Calculated properties

With GGA-PBE, we obtain for ZnMnSeS (No. 156) (under biaxial strain of +1.6% in the (0001) plane) a volume of 23 Å³/atom.

With GGA-PBEsol, we obtain for cubic SrHfO3 (No. 221) a volume of 14 Å³/atom.

Calculations on SrEuAl8 (No. 65) (under biaxial strain of -3% in the (001) plane) with PET-OMat-S (machine-learned potential) yield a volume of 21 Å³/atom.

When unstrained K2NiAs2 (Cmcm) is measured, the volume is 26.32 Å³/atom (diffraction). Calculations on K2NiAs2 (No. 63) (under biaxial strain of +2.4% in the (100) plane) with LDA yield a volume of 25 Å³/atom.